First-principles data

[PET-MAD-S 1.6 (machine-learned potential)] RbLi₂VO₄ (I4̄2m, #121): average volume per atom = 13 Å³ per atom
[SCAN+rVV10] RbLi₂BiBr₆ (R3̄, #148): average volume per atom = 34 Å³ per atom
[GGA-PBEsol] CsLiMgO2 (C2/m) (remark: without LO-TO splitting): highest Γ-point phonon frequency = 577 cm-1
[PET-OMat-S (machine-learned potential)] Ag₂CdSiSeTe₃ (Cm, #8), -3.6% biaxial strain parallel to (100), zero out-of-plane strain: E_strain = 23.03 meV/atom, ⟨σ∥⟩ (tension positive) = -3.349 GPa
[r²SCAN] NaSe (P-1): average volume per atom = 28 Å³ per atom
[HSE] Mg3BeN2O (P4/mmm): average volume per atom = 10 Å³ per atom
[r²SCAN] NiZnGa (P4₂/mmc, #131): c-axis resistivity–mean free path product = 12.45 10⁻¹⁶ Ω m²
[HSE] HfSn2O6 (P-31m): ΔHf = -2.2 eV/atom
[HSE] Ca₂FeO₃ (P3̄m1, #164) (remark: without LO-TO splitting): highest Γ-point phonon frequency = 528 cm-1
[GGA-PBEsol] Ba₂Sn₃O₈ (C2/m, #12), biaxially strained by +0.75% in the (001) plane: E_strain = 0.699 meV/atom, ⟨σ∥⟩ (tension positive) = 0.922 GPa
[SevenNet-0 (machine-learned potential)] Pd₉InSb₂ (P3̄m1, #164), under +6.75% shear between [0001] and [11̄00]: lowest Γ-point phonon frequency excluding acoustic modes (imaginary reported as negative) = 25.87 cm-1
[r2SCAN+rVV10] Ti₂NiSi₂ (P4/mbm, #127): average volume per atom = 14 Å³ per atom
[GGA-PBEsol] Nb₄CuSn (I422, #97): electronic density of states near the Fermi level (within about 0.2 eV) = 0.804 states/eV per atom, shear modulus (VRH average) = 80.70 GPa, Young's modulus E in the Hill approximation = 210.2 GPa, elastic stiffness constant C11 = 258.4 GPa, elastic stiffness constant C12 = 146.4 GPa, elastic stiffness constant C13 = 122.8 GPa
[AM05] NaGeH (P2₁/m, #11): lowest Γ-point phonon frequency excluding acoustic modes (imaginary reported as negative) = 109.5 cm-1
[optPBE-vdW] Mg₂ZrO₄ (C2/m, #12): average volume per atom = 13 Å³ per atom
[SCAN+rVV10] InAlSe2 (I4/mcm): electronic density of states near the Fermi level (within about 0.4 eV) = 0.111 states/eV per atom
[HSE] LaMnNbO₆ (P312, #149): total magnetic moment per atom = 0.3 Bohr magnetons per atom
[GGA-PBEsol] Au₂SnS₂Se (Cmc2₁, #36): lowest Γ-point phonon frequency excluding acoustic modes (imaginary reported as negative) = 27.05 cm-1, direction-averaged optical dielectric constant = 8.214, directionally averaged long-wavelength refractive index = 2.866
[r2SCAN+D4+SOC] HgP₂ (Pna2₁, #33): ΔHf = 0.0 eV/atom
[revTPSS] La₂Al₃Ge (P6̄m2, #187) (remark: doubtful: it includes the strain energy of another functional's geometry): ΔHf = -0.6 eV/atom
[r²SCAN] MgSnO₃ (C2/m, #12): ⟨d⟩ from the Sn site to its 4 NNs = 2.021 Å
[HSE06+BSE] Ba2ZrMnO6 (Fm-3m) (remark: not the ground state): lowest direct exciton binding energy = 1.098 eV
[GGA-PBEsol] Ru2Pt (P63/mmc): electronic density of states near the Fermi level (within about 0.2 eV) = 1.144 states/eV per atom, ħω_p (directional average) = 7.142 eV, in-plane Drude plasma frequency = 7.452 eV, c-axis unscreened plasma energy = 6.475 eV, ρ × λ (directional average) = 5.078 10⁻¹⁶ Ω m², in-plane ρ0 × λ (⊥ c) = 4.907 10⁻¹⁶ Ω m²
[GGA-PBEsol] Rb₂KTeH (P4/mmm, #123): bulk modulus = 15 GPa
[GGA-PBEsol] TlGaCl₆ (R3̄, #148) (remark: doubtful): direction-averaged optical dielectric constant = 5.449, directionally averaged long-wavelength refractive index = 2.334
[GGA-PBEsol] gamma-TiCu (P4/nmm, #129), biaxially strained by -2.4% in the (100) plane: calculated bandgap energy = 0.0 eV
[DFT-LDA] AsSCl (P63mc): ε(0) = 37
[HSE] Ba₂FeO₂F₂ (I4/mmm, #139), at the lattice parameters of Sr₂FeO₂F₂ (remark: doubtful): calculated bandgap energy = 1.7 eV
[PET-OMat-S (machine-learned potential)] TaPd₆In (P4/mmm, #123): bulk modulus = 167 GPa
[r²SCAN] MgSc₂Ag (Fm3̄m, #225): electron-phonon coupling strength λ = 0.428, electron mean free path at room temperature = 4.172 nm
[WC] MgScNO (P4/mmm), at 12 GPa: average volume per atom = 10 Å³ per atom
[N12] L10 AuCu, uniaxial strain ∥ [001]: -2.4%: average volume per atom = 14 Å³ per atom [experiment: unstrained AuCu (P4/mmm): volume = 14.39 Å³/atom (diffraction)]